derived from HSE06, and from the study of doping limits (r2SCAN, against HSE06's band edges) run on IrPTe [Pbca] finished: separation of the n-type and p-type Fermi-level pinning energies = 1.26 eV
r2SCAN+rVV10, against HSE06's band edges run on ordered Ra2Ge0.5Si0.5S4 [Pmc2_1], K substitutional on Ra (K_Ra) finished: deepest defect level measured from the nearest band edge = 0.66 eV, defect acceptor level above the valence band edge = 0.66 eV, defect capture barrier Eb (classical) = 1.28 eV
DFT-r2SCAN run on Fe1 Ga2 Mn1 [P4/mmm], (111) slab (remark: on (111), next to Fe, Ga and Mn) finished: activation barrier Ea for N2(ads) dissociation calculated with the r2SCAN functional = 2.76 eV, r2SCAN activation energy for N2 dissociation from the gas phase = 2.53 eV, r2SCAN energy of N2 fragments coadsorbed on neighboring sites = 1.22 eV, r2SCAN TS energy for N2 dissociation relative to the gas-phase molecule and clean surface = 2.531 eV
learned potential, on a structure that it relaxed and DFT didn't run on ZnSnBiSb [R3m], (0001) surface finished: ML-potential ΔE_ads(CO) on the ML-relaxed, not DFT-relaxed, structure = -0.10 eV, ML-potential ΔE_ads(COOH) on the ML-relaxed, not DFT-relaxed, structure = 0.60 eV, ΔE_ads(CO) − ΔE_ads(COOH) predicted by a machine-learning force field (MLFF) on a structure relaxed by the MLFF rather than DFT = -0.69 eV
DFT-HSE06 run on Ag2MoO4 [Fd-3m] finished: average volume per atom = 14.8 Å³/atom [experiment: volume = 14.45 Å³/atom (298 K, diffraction)]
DFT-r2SCAN run on VCrGeC [P-3m1], neutral C vacancy finished: total magnetic moment change ΔM upon vacancy formation = 0.00 μ_B
DFT-r2SCAN run on Ir3 Li1 [Imm2], (010) slab finished: surface formation energy = 2.32 J m-2
r2SCAN+U run on O4 Si1 V2 [Pnma] finished: elastic shear modulus = 69 GPa, E-modulus = 178 GPa
DFT-r2SCAN run on Ni6 Pr3 Si2 [Im-3m] finished: equilibrium crystal shape (ECS) elongation = 1, flatness of the Wulff construction = 1, weighted surface energy of the Wulff shape = 1.32 J m-2, E_form (5 nm NP) = -0.309 eV/atom, Wulff shape sphericity Ψ = 0.96
DFT-r2SCAN run on Ho1 Pt6 Zr1 [P4/mmm] finished: formation energy = -1.15 eV/atom
DFT-r2SCAN run on Be2 Ni1 Rh1 [Fm-3m], (331) slab, no spin finished: work function φ = 4.77 eV
DFT-r2SCAN run on K2CuNbSe4 [Fddd] finished: calculated VBM–CBM gap = 1.88 eV